First-principles data

formula & symmetry & experimental value & functional & remark & ΔEf [eV/atom] \\
\hline
claudetite (arsenic trioxide) & No. 14 & formation enthalpy -1.354 eV/atom (monoclinic, 298 K) & r2SCAN+rVV10 & doubtful: it includes the strain energy of another functional's geometry & -1.29 \\
MoSeTe & P63mc & - & optB86b-vdW & doubtful: it includes the strain energy of another functional's geometry & -0.44 \\
In2GaSb3 & No. 9 & - & PBE & - & -0.12 \\
KSnAs & No. 186 & - & rev-vdW-DF2 & - & -0.42 \\
Cs2PbGeCl6 & Fm-3m & - & PBE & - & -1.48 \\
Na3SI & Pm-3m & - & PBEsol & doubtful: it includes the strain energy of another functional's geometry & -1.18 \\
ThAl2Pt & No. 63 & - & LDA & doubtful: it includes the strain energy of another functional's geometry & -0.81 \\
Sc2Co & No. 140 & formation enthalpy -80.2 kJ/mol (give or take 0.02, by direct synthesis calorimetry) & PBE & - & -0.25 \\
Ba4Al2TaNbO12 & I4/mmm & - & MACE-MPA-0 (machine-learned potential) & - & -3.02 \\
TiNb2MoN4 & No. 187 & - & PBE & - & -0.97 \\
β′-molybdenum trioxide & - & MoO3 (Pnma): formation enthalpy -745.3 kJ/mol (298 K, Kubaschewski thermochemical tables) & PBEsol & - & -1.98 \\
K2Ag4S3 & No. 12 & - & r²SCAN & - & -0.61 \\
ScAlSe3 & No. 156 & - & MACE-MPA-0+D3(BJ) (machine-learned potential) & - & -1.27 \\
Ga2AlSbAs2 & Imm2 & - & PBE & doubtful: it includes the strain energy of another functional's geometry & -0.28 \\
CoBr3 & P63/mcm & - & LDA & doubtful: it includes the strain energy of another functional's geometry & -0.67 \\
Zr3Ti5N4 & No. 38 & - & PBEsol & - & -1.42 \\
WGeSi & I4mm & - & PBEsol & - & -0.22 \\
monoclinic aluminum niobate & - & - & PBEsol & - & -2.90 \\
ZnTa3Ga & Cmmm & - & PET-OMat-S (machine-learned potential) & - & -0.10 \\
Hf2SiGeO8 & No. 71 & - & PBEsol & doubtful: it includes the strain energy of another functional's geometry & -2.75 \\
Ta2WPtSi2Ge2 & No. 6 & - & PET-OMat-S (machine-learned potential) & - & -0.07 \\
YScAl2N4 & P1 & - & r²SCAN & doubtful: it includes the strain energy of another functional's geometry & -1.58 \\
RbBa3 & No. 194 & - & RPBE & - & 0.24 \\
InAlSTe & C2 & - & PBEsol & - & -0.36 \\
Mo4S2Se5Te & No. 156 & - & LDA & doubtful: it includes the strain energy of another functional's geometry & -0.74 \\
InTe & R3m & InTe (I4/mcm): formation enthalpy -17.2 kcal/mol (298 K) & PBEsol+D3(BJ) & - & -0.23 \\
C11b tungsten disilicide & - & formation enthalpy -91.8 kJ/mol & PBE & - & -0.34 \\
TiSn3S4Te2Se2 & No. 12 & - & r²SCAN & - & -0.57 \\
InGaTe2 & P-6m2 & - & PBE+D3(BJ) & - & -0.28 \\
AuGaAl & No. 99 & - & MACE-MPA-0 (machine-learned potential) & - & -0.16 \\
SnPtS2Se2 & No. 12 & - & PBE+D3(BJ) & - & -0.41 \\
Mg3B2S6 & No. 58 & - & PBE+D3(BJ) & doubtful: it includes the strain energy of another functional's geometry & -1.04 \\